DFT results

Cu3Ir4Ga2 (P-3m1) | HSE | mean atomic volume: 13.2 Å³/atom
PtAu3 (Pmm2, orthorhombic) | HSE12s | mean atomic volume: 16.9 Å³/atom
NiAs-type TiSe (P63/mmc), +1% biaxial strain in the (11-20) plane | LDA | near-Fermi-level density of states (DOS, window half-width ≈ 0.2 eV): 0.649 states/eV per atom | strain energy: 2.403 meV per atom | half-trace of the in-plane stress tensor (compression negative): 2.499 GPa
Cs3F2Cl (P-3m1, trigonal) | HSE | unit-cell parameter a: 4.481 Å | c lattice constant: 11.16 Å | theoretical density: 4.039 g/cc | average distance from each atom to its closest neighbor: 3.137 Å
TiTa2C2 (Immm) | r²SCAN (remark: without LO-TO splitting) | maximum zone-center phonon frequency (no LO-TO splitting): 652 cm^-1
Cs3K2LiSb2 (R-3m, rhombohedral) | HSE | calculated minimum vertical band gap: 1.736 eV
Al3InSe4 (Pm-3m), +1.6% uniaxial strain along [110] | LDA | calculated E_g: 0.00 eV
MoNi2Zn (P4/mmm, tetragonal) | HSE | min. optical phonon freq. at Γ (imag. as negative): 138.9 cm^-1
Li3NbS3Te (R3m, rhombohedral), +1% biaxial strain in the (0001) plane | PET-OMat-S (machine-learned potential) | mean atomic volume: 30.0 Å³/atom
Rb2KTeH (P4/mmm, tetragonal) | WC | ΔH_f: -0.68 eV per atom
zinc-blende ZnS, +2.25% shear strain between [110] and [001] | AK13 | mean high-frequency relative permittivity: 4.801 | n_∞ (orientational average): 2.191 [experiment: unstrained ZnS (cubic, F-43m): electronic permittivity 5.13; unstrained ZnS (zincblende, F-43m): refractive index 2.25 (at 10600 nm)]
KNa2P (Pmmn, orthorhombic) | r2SCAN0 | mean atomic volume: 27.7 Å³/atom
Sc2GaAlN4 (P2/m), -1% uniaxial strain along [100] | PBEsol on HSE06 bands+SOC | electron mobility (directional average, 300 K): 353.2 cm² V⁻¹ s⁻¹ | electron mobility parallel to the applied stress at 300 K: 261.9 cm² V⁻¹ s⁻¹ | mean electron mobility transverse to the applied stress at 300 K: 398.9 cm² V⁻¹ s⁻¹ | hole mobility at 300 K averaged over x, y and z: 177.0 cm² V⁻¹ s⁻¹ | 300 K mobility of holes in the loading direction: 354.7 cm² V⁻¹ s⁻¹ | mean transverse hole mobility μ_h (⊥ loading axis, T = 300 K): 88.19 cm² V⁻¹ s⁻¹
Ta2MoCu6Al3 (Cmmm) | GGA-PBEsol | polycrystalline longitudinal sound velocity: 5.453 km/s | transverse elastic wave velocity in the polycrystal: 2.942 km/s | θ_D^el: 411.9 K
Pd3CuZn2 (P4/mmm, tetragonal) | HSE12s | mean atomic volume: 13.9 Å³/atom
antimonselite (antimony selenide), +1% uniaxial strain along [001] | r2SCAN+D3(BJ) | mean atomic volume: 27.8 Å³/atom [experiment: unstrained Sb2Se3 (Pnma): volume 26.92 Å³/atom (diffraction)]